Computed values

TM predicts that a chlorine dopant on a selenium site (Cl_Se) (site 2 of 2) in La₄SbSe₃ in #47 (1-in-12 replacement) has a N(E) within ~0.4 eV of EF of 0.590 states/eV per atom.
DFT-PBEsol predicts that the (112̄0) surface plane of Sc₂AsS in #166 (9.3 Å thin film) has a N(E) within ~0.2 eV of EF of 0.453 states/eV per atom.
TM predicts that Pb substituting for In (site 2 of 3) in MgZr2In5 in Pbam (1 in 20) has a N(E) within ~0.4 eV of EF of 0.466 states/eV per atom.
DFT-r2SCAN gives a zirconium dopant on a platinum site (Zr_Pt) in PtCu₃ in #221 (1-in-8 replacement) a N(E) within ~0.4 eV of EF of 0.400 states/eV per atom.
DFT-HSE06 gives the (010) surface of Fe2GeO5 in Cmcm (9.8 Å film) a largest local spin magnetic moment μ_spin of 4.071 Bohr magnetons.
DFT-r2SCAN gives neutral antisite zinc on the cadmium sublattice (Zn_Cd) (site 1 of 3) in MgCd₃Zn₂Se₆ in #156 (48-atom cell, μi = μi(pure element)) a defect formation energy of -0.16 eV.
DFT (LDA) predicts that LaRhAsF in P4/nmm has a N(E) within ~0.2 eV of EF of 0.462 states/eV per atom.
OFR2 gives HfMoSn₂Se₈ in #12 (remark: not the ground state) a N(E) within ~0.4 eV of EF of 0.412 states/eV per atom, a spin polarisation of the electronic states near the Fermi level of 37.66 % and a largest local spin magnetic moment μ_spin of 1.473 Bohr magnetons.
DFT-HSE06 gives the (110) surface plane of Pd₅Au₄Bi in #123 (9.5 Å thin film) a calculated band-gap energy of 0.00 eV.
r2SCAN+SOC gives TaMo2 in Fd-3m a volume per atom of 16.9 Å³/atom.
DFT-r2SCAN predicts that a neutral vacant lutetium site (Va_Lu) in LaLuAl₂O₆ in #44 (40-atom host supercell) has an average outward displacement of the defect's nearest neighbors of 0.212 Å and a largest host-atom relaxation distance of 0.277 Å.
DFT-PBEsol gives a niobium dopant on a vanadium site (Nb_V) (next to 4 Al, 1 Mn and 9 V) in V₄MnAl in #123 (1-in-16 replacement) a N(E) within ~0.4 eV of EF of 1.052 states/eV per atom.
SOGGA gives a neutral vacant ruthenium site (Va_Ru) in BaRuRhP₂ in #119 (25-atom cell, μi = μi(pure element)) (remark: doubtful: it includes the strain energy of another functional's geometry) a defect formation energy of 2.30 eV.
DFT-HSE06 gives the (100) surface plane of BaAgSF in #129 (4.2 Å thin film) an average nearest-neighbor distance ⟨dNN⟩ of 2.522 Å, a film thickness measured between the outermost atomic centers of 2.431 Å and a smallest interatomic separation of 2.514 Å.
r2SCAN+rVV10 gives Pt₃RhNi₂Al₆ in #107 a N(E) within ~0.4 eV of EF of 0.364 states/eV per atom.
DFT-PBEsol predicts that the (100) surface plane of Rb₂MgHF₃ in #71 (10.1 Å thin film) has an electron affinity (EA) of 0.77 eV.
AM05 gives the neutral magnesium self-interstitial (Mgᵢ) in Mg₁₄InBi in #123 (32-atom host supercell) a N(E) within ~0.4 eV of EF of 0.413 states/eV per atom.
rev-vdW-DF2 gives Y2IrRh3Ge4 in C222 a N(E) within ~0.4 eV of EF of 0.451 states/eV per atom.
DFT-HSE06 predicts that the (311) surface plane of L12 Pd₃Cu (11.5 Å thin film) (remark: doubtful: it includes the strain energy of another functional's geometry) has a specific surface energy of 1.56 J/m^2.
DFT-HSE06 predicts that DyRuAsO in P4/nmm has a magnetic moment per atom of 1.25 Bohr magnetons per atom.
DFT-PBEsol predicts that Hf₂Zr₂SO₅ in #1 has a N(E) within ~0.4 eV of EF of 0.376 states/eV per atom.
DFT-PBEsol gives the (112̄0) surface plane of CoAg₂Al₂ in #160 (8.4 Å thin film) a WF of 4.31 eV.
DFT-PBEsol predicts that the (100) surface plane of UAs₂ in #129 (7.8 Å thin film) has a WF of 4.22 eV.
vdW-DF2 gives Sb₂AsS₂ in #12 a calculated maximum bandgap in the neighbourhood of the Fermi energy of 0.467 eV and a calculated HOMO-LUMO gap of 0.467 eV.
HSEsol gives a neutral vacant nickel site (Va_Ni) (next to 6 Fe, 2 Mn, 3 Ni and 1 Pd) in Mn₂Fe₄PdNi₅ in #10 (24-atom host supercell) a N(E) within ~0.4 eV of EF of 0.382 states/eV per atom, a spin polarisation of the electronic states near the Fermi level of -41.51 %, a net spin magnetic moment per cell of 46.65 Bohr magnetons and a largest local spin magnetic moment μ_spin of 3.887 Bohr magnetons.
optB86b-vdW gives a gallium dopant on an indium site (Ga_In) (8-fold site) in Ca₃Zn₈In₃ in #12 (1-in-6 replacement) (remark: doubtful: it includes the strain energy of another functional's geometry) an energy of substitution of -0.11 eV.
DFT-HSE06 predicts that the (11-20) surface of KCrS2 in P-3m1 (5.4 Å film) has an electron affinity (EA) of 2.98 eV.
DFT-PBEsol predicts that the (010) surface plane of SrCa₅Se₆ in #12 (6.3 Å thin film) has an electron affinity (EA) of 2.95 eV.
DFT-HSE06 gives a neutral Hg vacancy in Ag2HgGeTe4 in I-4 (32-atom cell, from the pure elements) a defect formation energy of 2.01 eV.
DFT-r2SCAN gives Ac₂CoSnO₆ in #12 (remark: not the ground state) a length of lattice vector a of 9.989 Å, a b-axis lattice constant of 5.726 Å and a lattice parameter c of 5.816 Å.
PET-OMat-S (machine-learned potential) gives RuNi4 in I4/m (remark: without LO-TO splitting) an ω_max(Γ) of 257 cm^-1.
Experiment gives GeBi2Te4 (R-3m) a band gap of 0.2 eV. DFT-HSE06 predicts that GeBi₂Te₄ in #166 has a calculated maximum bandgap in the neighbourhood of the Fermi energy of 0.939 eV and a calculated HOMO-LUMO gap of 0.939 eV.